Computed values

Compound; Space group; Case; Theory; Result; expt.
BiSbSSe2; P3m1; in the InSbSSe2 lattice; rVV10; lowest zone-center optical phonon frequency (negative if imaginary) 49.73 cm⁻¹; -
alpha-titanium; -; -1.2% equibiaxial strain in (10-10); vdW-DF; lowest zone-center optical phonon frequency (negative if imaginary) 134.2 cm⁻¹; -
Zn2N; Pnnm; -; PET-OMat-S (machine-learned potential); lowest zone-center optical phonon frequency (negative if imaginary) 73.14 cm⁻¹; -
MgBiS2I; C2/m; -; PET-OMat-S (machine-learned potential); lowest zone-center optical phonon frequency (negative if imaginary) 26.08 cm⁻¹; -
argutite (germanium(IV) oxide); -; applied [001]–[100] shear of +3.6%; PBEsol; "lowest zone-center optical phonon frequency (negative if imaginary) 147.5 cm⁻¹; average ε_∞ 4.472; polarization-averaged long-wavelength refractive index 2.115"; "unstrained GeO2 (P42/mnm): electronic permittivity = 4.1 (in the basal plane); unstrained GeO2 (tetragonal, rutile, P42/mnm): refractive index = 2.05"
V3CN2; Immm; -; PBEsol; lowest zone-center optical phonon frequency (negative if imaginary) 113.5 cm⁻¹; -
LuBiO4; C2/c; -; r²SCAN; "lowest zone-center optical phonon frequency (negative if imaginary) 83.86 cm⁻¹; Tr(κ_L)/3 at room temperature 3.649 W m-1 K-1; κ_l,avg (300 K, no isotope scattering) 3.651 W m-1 K-1"; -
LaPt4Zn; Cmmm; -; PBEsol; lowest zone-center optical phonon frequency (negative if imaginary) 61.32 cm⁻¹; -
BaNa2SnS2Se2; C2; -; PBEsol; lowest zone-center optical phonon frequency (negative if imaginary) 48.89 cm⁻¹; -
Y3Ge2; R-3m; -; r2SCAN+D3(BJ); lowest zone-center optical phonon frequency (negative if imaginary) 67.40 cm⁻¹; -
Ba4As2HBr; R-3m; -1.5% biaxial strain in the (0001) plane; PBEsol; lowest zone-center optical phonon frequency (negative if imaginary) 33.49 cm⁻¹; -
Cs2TlVSe4; I-42m; -2.25% uniaxial strain along [110]; r²SCAN; lowest zone-center optical phonon frequency (negative if imaginary) 30.50 cm⁻¹; -